Calculated properties

Calculations on a (11-20)-oriented AlBAs2 surface in R3m (7.4 Å thick) with PBE0@PBE yield a valence band maximum below the vacuum level of 5.81 eV.
With PBEsol, we obtain for a (11-20)-oriented wurtzite zinc telluride surface in P63mc (6.4 Å thick) a valence band maximum below the vacuum level of 5.47 eV. Experimentally, ZnTe (phase not stated) has an ionisation energy of 5.76 eV (photothreshold).
Calculations on a (010)-oriented surface of CdP4 (cadmium tetraphosphide) in P21/c (10.2 Å thick) with HSE06 (remark: doubtful: the cells may differ in a second way, such as a distortion that only some of them made, so their differences needn't come from the stated change) yield a valence band maximum below the vacuum level of 4.96 eV.
Calculations on a (11-20)-oriented CdZnSe2 surface in R3m (8.4 Å thick) with HSE06@PBE yield a valence band maximum below the vacuum level of 6.35 eV.
With LDA, we obtain for a (010)-oriented Be2CdZnTe3Se surface in Cm (10.3 Å thick) a valence band maximum below the vacuum level of 5.68 eV.
Calculations on a (010)-oriented Ga3InN4 surface in Cm (8.3 Å thick) with PBE yield a valence band maximum below the vacuum level of 5.56 eV.
Calculations on a (0001)-oriented surface of low quartz (silica) (9.1 Å thick) with PBE yield a valence band maximum below the vacuum level of 8.33 eV. In the lab, SiO2 (amorphous) shows an ionisation energy of 9.4 eV.
Calculations on a two-dimensional structure of BN (boron nitride) with HSE06 yield a valence band maximum below the vacuum level of 6.56 eV.
Calculations on a sheet of 1T-HfSe2 in P-3m1 (4 layers) with PBE+D3(BJ) yield a valence band maximum below the vacuum level of 5.43 eV.
Calculations on a (11-20)-oriented HgTiN2 surface in P3m1 (3.4 Å thick) with LDA yield a valence band maximum below the vacuum level of 4.77 eV.
Calculations on the (11-20) surface of InGaNSb in P3m1 (3.9 Å film) with PBEsol yield a valence band maximum below the vacuum level of 4.96 eV.
With PBE+D3(BJ), we obtain for a two-dimensional structure of Bi2Te3 (bismuth telluride) in R-3m (2-layer-thick film) a valence band maximum below the vacuum level of 4.96 eV. In experiments on Bi2Te3 (R-3m), the ionisation energy is 5.3 eV (photoemission threshold).
With PBE, we obtain for a (100) slab of GaAlO3 (roughly 12 angstroms thick, using the ordered phase's crystallographic axes, outermost aluminum atoms replaced by scandium) a valence band maximum below the vacuum level of 6.53 eV.
Calculations on a (110)-oriented cubic indium nitride surface (10.6 Å thick) with PBEsol yield a valence band maximum below the vacuum level of 5.28 eV.
With LDA, we obtain for a two-dimensional structure of γ-gallium selenide (2-layer-thick film) a valence band maximum below the vacuum level of 5.58 eV. As measured, GaSe (P-6m2) has an ionisation energy of 5.4 eV (ultraviolet photoemission in ultrahigh vacuum).
Calculations on a two-dimensional structure of Sb2Te3 (antimony telluride) in R-3m (3-layer-thick film) with r2SCAN+rVV10 yield a valence band maximum below the vacuum level of 4.60 eV.